Q: What does HSE06@PBE give for sodium bismuth sulfide(11-20) (R-3m) (film thickness 4.0 Å)?
A: The calculated band gap is 3.1 eV.
Experimentally, NaBiS2 (alloy, Fm-3m) has a band gap of 1.4 eV (nanostructure, optical absorption).

Task: estimate the hybrid DFT (HSE06) result for Zn4S3Se (P3m1).
Answer: calculated band gap 2.8 eV

Task: estimate the DFT (r2SCAN) result for tungsten diarsenide(100) (C2/m) (film thickness 8.0 Å).
Answer: calculated band gap 0.0 eV

Task: estimate the HSEsol result for ordered In0.5Ga0.25Sc0.25N (I-4).
Answer: calculated band gap 2.4 eV

Task: estimate the HSE03 result for Sr2ZrSnO6 (Fm-3m).
Answer: calculated band gap 5.7 eV

Q: What does hybrid DFT (HSE06) give for anatase-type tin dioxide(001) (film thickness 5.2 Å) (remark: doubtful: the step to a band edge, which was taken from another method's bands, may not hold here)?
A: The calculated band gap is 0.8 eV.
When SnO2 (P42/mnm) is measured, the band gap is 3.6 eV (n-type).

Task: estimate the DFT-PBE result for alpha-cristobalite silica(001) (film thickness 8.8 Å).
Answer: calculated band gap 3.7 eV
When bulk SiO2 (amorphous) is measured, the band gap is 8.9 eV (approximate).

Task: estimate the DFT (r2SCAN) result for the (110) surface of MgCdSe2 (I-42d) (17.0 Å film).
Answer: calculated band gap 2.4 eV

Task: estimate the HSEsol result for ordered AlP0.25As0.5Sb0.25(11-20) (R3m) (film thickness 8.1 Å).
Answer: calculated band gap 1.5 eV

Q: What does DFT-PBE give for fcc cobalt(110) (film thickness 12.4 Å)?
A: The calculated band gap is 0.0 eV.
Measurements on bulk Co (A1, Fm-3m) find a band gap of 0 eV (metallic, no gap).

Q: What does DFT-PBE give for L11 PtCo(10-10) (film thickness 3.9 Å)?
A: The calculated band gap is 0.0 eV.
As measured, bulk PtCo (phase not stated) has a band gap of 0 eV (metallic, no gap).

Task: estimate the DFT (LDA) result for Pb3Ge3Si4 (Cm).
Answer: calculated band gap 0.0 eV

Task: estimate the HSE06@PBE result for CaBa2B2O6 (C2/m).
Answer: calculated band gap 6.0 eV

Q: What does DFT-PBE give for NiPtV(110) (Imm2) (film thickness 8.7 Å)?
A: The calculated band gap is 0.0 eV.

Task: estimate the DFT-PBEsol result for the (11-20) surface of PtNi2Si6 (P-3m1) (7.9 Å film).
Answer: calculated band gap 0.0 eV

Q: What does DFT-PBEsol give for 1T-rhodium ditelluride(11-20) (P-3m1) (film thickness 9.8 Å)?
A: The calculated band gap is 0.0 eV.
In experiments on bulk RhTe2 (Pa-3), the band gap is 0 eV (a metal, no gap).

Task: estimate the DFT-PBEsol result for ZrTi2 (P-6m2).
Answer: calculated band gap 0.0 eV

Q: What does r2SCAN+D3(BJ)-ATM give for Na2KAsO4(100) (I-42m) (film thickness 8.6 Å)?
A: The calculated band gap is 3.9 eV.

Task: estimate the HSE06@PBE result for InSr2PO6(110) (Fm-3m) (film thickness 5.4 Å).
Answer: calculated band gap 3.5 eV

Task: estimate the hybrid DFT (HSE06) result for silicon.
Answer: calculated band gap 1.2 eV
Experimentally, it has a band gap of 1.1 eV (diamond structure, 0 K).

Q: What does HSE06@PBE give for a freestanding sheet of BiSbTe3 (R3m) (2L)?
A: The calculated band gap is 0.7 eV.

Q: What does DFT-PBE give for ZnSiPAs (R3m)?
A: The calculated band gap is 0.0 eV.

Q: What does DFT-PBEsol give for the (11-20) surface of CdZnSe2 (P3m1) (4.1 Å film)?
A: The calculated band gap is 2.4 eV.
Measurements on bulk CdZnSe2 (alloy, F-43m) find a band gap of 2.1 eV (experimental value quoted from Adachi's 2009 compilation).

Q: What does vdW-DF2 give for a freestanding sheet of TiSSe (P6_3mc) (5L)?
A: The calculated band gap is 0.0 eV.

Q: What does DFT (r2SCAN) give for marcasite-type iron diselenide(100) (Pnnm) (film thickness 11.8 Å)?
A: The calculated band gap is 0.0 eV.
In experiments on bulk FeSe2 (Pnnm), the band gap is 0.9 eV.

Task: estimate the hybrid DFT (HSE06) result for RuTiTe (F-43m).
Answer: calculated band gap 1.7 eV

Task: estimate the DFT-PBE result for ordered HgSe0.5Te0.5 (R3m).
Answer: calculated band gap 0.0 eV

Q: What does HSE03 give for indium arsenide?
A: The calculated band gap is 0.0 eV.
Experimentally, it has a band gap of 0.42 eV (at 2 K, by photoluminescence, on a single crystal).

Q: What does PBE0 give for barium hydride(010) (Pnma) (film thickness 6.2 Å)?
A: The calculated band gap is 4.0 eV.

Q: What does HSE06@PBE give for ordered W0.75Mo0.25S1.5Te0.5 (Pm)?
A: The calculated band gap is 1.1 eV.

Q: What does hybrid DFT (HSE06) give for Hg3CdZn2Te6(010) (Cm) (film thickness 6.7 Å)?
A: The calculated band gap is 2.3 eV.

Q: What does WC give for a (110)-oriented slab of tungsten (roughly 11 Å in thickness, outermost W sites occupied by Ta)?
A: The calculated band gap is 0.0 eV.